DFT results

InGaN2 (Amm2) by HSE06 → calculated widest gap near the Fermi level 1.411 eV, calculated gap between filled and empty levels 1.411 eV; vs experiment: In0.5Ga0.5N (alloy, wurtzite, P63mc): band gap = 1.75 eV (film, 295 K, optical absorption)
orthorhombic Fe4Co2PtNi9 (Pmmm) by PBEsol → density of states within about 0.4 eV of the Fermi level 0.822 states/eV per atom, spin polarisation near the Fermi level -53.21 %, shear modulus (Hill average) 116.7 GPa, Young's modulus (Hill average) 299.6 GPa, largest spin moment on one atom 2.862 μB, Poisson's ratio (Hill average) 0.283
Na2ThF6 (P-31m) by PET-MAD-S 1.6 (machine-learned potential) → shear modulus (Hill average) 17.99 GPa, Young's modulus (Hill average) 46.95 GPa, elastic constant C11 52.49 GPa, elastic constant C12 27.67 GPa, elastic constant C13 35.99 GPa, elastic constant C33 61.99 GPa
orthorhombic SrLa3Ti4O12 (Pmm2), neutral vacant lanthanum site (VLa) (site 1 of 3), 40-atom cell by r2SCAN → mean outward shift of the defect site's first shell of neighbours 0.203 Å, largest shift of a host atom 0.217 Å
La3NiSn (P63/mmc), (10-10) surface, 19.2 Å film by HISS → density of states within about 0.2 eV of the Fermi level 0.743 states/eV per atom
(110) orthorhombic K3NbO2S2 surface (Fmm2), 17.2 Å film by PBEsol → ionization energy 5.37 eV
Sn2Si5 (C2/m), (001) surface, 9.2 Å film, hydrogen-capped by HSE06 → distance between the film's outermost nuclei other than H 7.981 Å, shortest distance between two atoms other than H 2.336 Å
hexagonal Na3Sr3AsSb2 (P-62m) by PET-MAD-S 1.6 (machine-learned potential) → elastic constant C44 26.74 GPa, highest zone-centre vibration of the computed cell 201.4 cm⁻¹, Poisson's ratio (Hill average) 0.198, longitudinal speed of sound in a polycrystal 3.995 km/s, transverse speed of sound in a polycrystal 2.452 km/s, elastic Debye temperature 258.4 K
CoPtAl2 (P21) by PET-OMat-S (machine-learned potential) → bulk modulus 165 GPa
Zr3Ti3V4Si6 (Amm2), neutral Si vacancy (next to 2 Si, 2 Ti, 4 V and 3 Zr), 32-atom cell by OFR2 (remark: doubtful: the average over energy may be far from the value at the Fermi level itself, and can even change the other way) → density of states within about 0.4 eV of the Fermi level 0.720 states/eV per atom
orthorhombic Sr2CdBiSb (Cmc21) by r2SCAN → hole mass (harmonic mean over directions) 0.188 m_e, energy of mixing from Sr2CdSb2 and Sr2CdBi2 in the Cmc21 structure 0.589 meV/atom
cubic BaSrZrMnO6 (F-43m) by MACE-MPA-0 (machine-learned potential) (remark: not the ground state) → volume 13.3 Å³/atom
(11-20) rhombohedral GeHfO3 surface (R3m), 11.5 Å film by HSE06 → electron affinity 2.32 eV
RuCu8Al3 (P3m1), neutral Al vacancy (next to 13 Cu and 1 Ru), 48-atom cell, from the pure elements by rMS-RPBEl (remark: doubtful: it includes the strain energy of another functional's geometry) → defect formation energy 2.08 eV
VW5Mo6 (Immm), neutral Mo vacancy (next to 1 V and 7 W), 24-atom cell by r2SCAN → density of states within about 0.4 eV of the Fermi level 0.526 states/eV per atom
(100) monoclinic Co3Pt4Ni2 surface (C2/m), 7.8 Å film by HISS → calculated band gap 0.00 eV
SnZnTe2, atomically thin sheet by HLE16 (remark: doubtful) → ionization energy 7.21 eV
LiLaAg2P2, (10-10) film, about 15 Å thick (on the ordered crystal's own axes) by mBEEF → ionization energy 4.74 eV
trigonal HfSn3S6Se2 (P3m1), neutral vacant sulfur site (VS) (site 2 of 6), 36-atom cell, from the pure elements by PET-OMat-S+D3(BJ) (machine-learned potential) → defect formation energy 1.63 eV
UBi2 (P4/nmm), Mg substituting for Bi (5-fold site), 12.5% Mg by PBEsol (remark: not the ground state) → lattice constant a 4.449 Å, lattice constant c 8.654 Å, mean distance from the doped site to its 5 nearest neighbours 3.207 Å, change in volume per atom 0.125 %
trigonal Rb5KAsBi (P3m1) by PBEsol → volume 45.2 Å³/atom
Sc3TaPt12 (P4/mmm), neutral O interstitial, 32-atom cell by r2SCAN → largest shift of a host atom 0.283 Å
GeGa2Te4 (I-4) by MS1 → volume 34.1 Å³/atom
BaSr2Si3O9 (R3m) by r2SCAN (remark: doubtful: two programs disagree under PBEsol) → hole mass (harmonic mean over directions) 1.583 m_e